Calculated properties

hexagonal tungsten mononitride (WN) (P6$_3$/mmc); PBEsol; atomic volume: 10 Å³/atom; vs measured: WN (P-6m2): volume 10.23 Å³/atom (diffraction)
hexagonal WMoSe$_2$S$_2$ (P$\bar{6}$m2), 2/2 superlattice; r2SCAN+rVV10; B$_0$: 55 GPa
orthorhombic ScVAlAs (Pmn2$_1$); PBEsol; formation energy: -0.5 eV atom⁻¹
tantalum disulphide (TaS$_2$), two-dimensional (2D) nanosheet, 180°-twisted bilayer with S in the hollow position; LDA; electron work function: 6.2 eV
orthorhombic CdHgAs$_4$ (P222$_1$), 2/2 superlattice; PET-OMAD-S (machine-learned potential); formation energy: 0.0 eV atom⁻¹
trigonal FeCoPd (P3m1); PBE; density of states within about 0.4 eV of the Fermi energy: 1.121 states/eV per atom; spin polarisation near the Fermi level: -64.55 %; maximum local spin moment: 2.749 μB
MnBi$_2$Te$_4$, two-dimensional (2D) nanosheet, bilayer, 0° twist, Te atop Bi; PBE+D3(BJ); EA: 4.1 eV
trigonal germanium(IV) selenide (GeSe$_2$) (P$\bar{3}$m1); PBE+D3(BJ) (remark: doubtful); density of states within about 0.4 eV of the Fermi energy: 0.303 states/eV per atom
hexagonal ScNb (P$\bar{6}$m2), 3/3 superlattice; MACE-MPA-0 (machine-learned potential); atomic volume: 21 Å³/atom
WSSe, two-dimensional (2D) nanosheet, bilayer, 0° twist, S at the hollow site; PBE+D3(BJ); lattice parameter along the a axis: 3.218 Å; mean nearest-neighbor separation: 2.454 Å; distance between the outermost atomic planes: 9.524 Å; vertical separation of the two layer centers: 6.261 Å
monoclinic Pb$_2$Sn$_2$S$_2$TeSe (Pc), 2/2 superlattice; optB88-vdW; atomic volume: 30 Å³/atom
FeBr2, sheet, two layers, turned 180°, Br over Br; LDA; electron work function: 5.3 eV
orthorhombic SrLaPd$_4$Ge$_4$ (Pmmn), 2/2 superlattice; PET-OMat-S (machine-learned potential); formation energy: -0.8 eV atom⁻¹
trigonal Ti$_2$MoWC$_2$ (P3m1), 1/1 superlattice; PBEsol; atomic volume: 12 Å³/atom
orthorhombic CoNiCu (Imm2); PET-OMat-S (machine-learned potential); formation energy: 0.1 eV atom⁻¹
tetragonal HgZnSiS$_4$ (I$\bar{4}$); PET-OMAD-S (machine-learned potential); C44: 23.59 GPa; maximum zone-centre vibrational frequency of the computational cell: 504.1 cm-1; ν$_{VRH}$: 0.270; longitudinal sound velocity v$_l$ (polycrystalline): 3.873 km s⁻¹; S-wave velocity of the polycrystalline material: 2.172 km s⁻¹; Debye temperature derived from elastic moduli: 260.6 K
FePdNi2 (P4/mmm); PBEsol; magnetic moment per atom: 1.2 μB/atom
SrCaN (P2/c), 2 + 2 superlattice; PET-OMat-S (machine-learned potential); atomic volume: 29 Å³/atom
orthorhombic Cs$_2$SnGeI$_4$Br$_2$ (Pmmm), 1/1 superlattice; PET-OMat-S (machine-learned potential); B$_0$: 15 GPa
monoclinic Co$_4$NiCu$_3$ (P2); PBE; average distance from Co to its 12 nearest neighbors: 2.516 Å
NaBiSe2 (P3m1); r2SCAN; atomic volume: 33 Å³/atom
GeBi$_2$Te$_4$, two-dimensional (2D) nanosheet, bilayer, 0° twist, Te atop Bi; rev-vdW-DF2; bilayer E$_{bind}$ per unit area: 0.294 J m-2
hafnium(IV) selenide (HfSe$_2$), two-dimensional (2D) nanosheet, 180°-twisted bilayer with Se in the hollow position; rSCAN; EA: 5.6 eV
orthorhombic ZnHgS$_2$ (Pmn2$_1$); GLLB-SC; average electron effective mass: 0.13 mₑ